At the GGA-PBEsol level, ZnO (space group P63mc) (+0.5% biaxial strain in the (11-20) plane) shows a V/N of 11.8 Å³/atom. According to SCAN+rVV10, Cd2STe (space group Pmn21) (at 0.5 GPa) has a V/N of 29.0 Å³/atom. According to vdW-DF-cx, calcium dioxide (space group Immm) (P = 2.5 GPa) has a V/N of 12.4 Å³/atom. According to SOGGA, MnMoCo2 intermetallic (space group P4/mmm) has a V/N of 11.3 Å³/atom. Measurements on CO2 (Pa-3) at ambient pressure find a volume of 14.82 Å³/atom (150 K, diffraction). At the HSE06+D3 level, carbon dioxide (space group P42/mnm) (P = 4 GPa) shows a V/N of 11.8 Å³/atom. At the HSE level, RuIr5 intermetallic (space group Cmmm) ((001) in-plane biaxial strain of +3%) shows a V/N of 14.4 Å³/atom. According to MACE-MPA-0 (machine-learned potential), Ti4PdAg intermetallic (space group Cmmm) has a V/N of 16.6 Å³/atom. At the PET-OMat-S (machine-learned potential) level, MgZn2S3 (space group P3m1) (-0.5% biaxial strain in the (0001) plane) shows a V/N of 21.0 Å³/atom. At the LDA level, Mg2Hg5STe6 (space group R3m) shows a V/N of 31.0 Å³/atom. According to GGA-PBEsol, MgCuGaSe3 (space group Cm) has a V/N of 23.1 Å³/atom. According to HISS, Mn2InGa2 intermetallic (space group Cmmm) (remark: not the ground state; doubtful: it relaxed to a cell whose proportions differ from the given one's by over 8%) has a V/N of 18.4 Å³/atom. According to HSE, NbPt2Ni intermetallic (space group C2/m) has a V/N of 14.5 Å³/atom. At the PET-OMat-S (machine-learned potential) level, the tantalum tungsten vanadium carbide TaWV2C4 (space group P3m1) shows a V/N of 10.2 Å³/atom. According to SCAN, the silver barium strontium antimonide Ag2BaSrSb2 (space group P-4m2) has a V/N of 32.8 Å³/atom. At the r2SCAN+SOC level, Zr2CuAs4 (space group P-4m2) (+0.75% biaxial strain in the (001) plane) shows a V/N of 18.6 Å³/atom. At the AM05 level, Ti6Al3C2N (space group Cm) shows a V/N of 13.4 Å³/atom. According to r2SCAN+SOC, TaNbZn intermetallic (space group P4/nmm) has a V/N of 17.0 Å³/atom. At the B3LYP level, the calcium tin oxide Ca2Sn3O8 (space group C2/m) shows a V/N of 14.2 Å³/atom. According to HSE12, Sc3Co2Pd intermetallic (space group P4/mmm) has a V/N of 17.0 Å³/atom. At the GGA-PBEsol level, the tantalum tungsten nitride TaWN2 (space group Cmc21) shows a V/N of 10.4 Å³/atom. At the SCAN level, TiIrAl5 (space group P4/mmm) shows a V/N of 16.0 Å³/atom. According to PET-MAD-S 1.6 (machine-learned potential), RbNaTeI6 (space group P312) (remark: doubtful: it relaxed to a cell whose proportions differ from the given one's by over 8%) has a V/N of 49.8 Å³/atom. At the PET-OMat-S (machine-learned potential) level, the strontium hafnium oxide Sr2HfO4 (space group Pbam) ((001) in-plane biaxial strain of -1.5%) shows a V/N of 14.8 Å³/atom. At the SevenNet-l3i5 (machine-learned potential) level, Zr6AgAuZn4 intermetallic (space group I4/mmm) (remark: doubtful: it relaxed to a cell whose proportions differ from the given one's by over 8%) shows a V/N of 19.3 Å³/atom.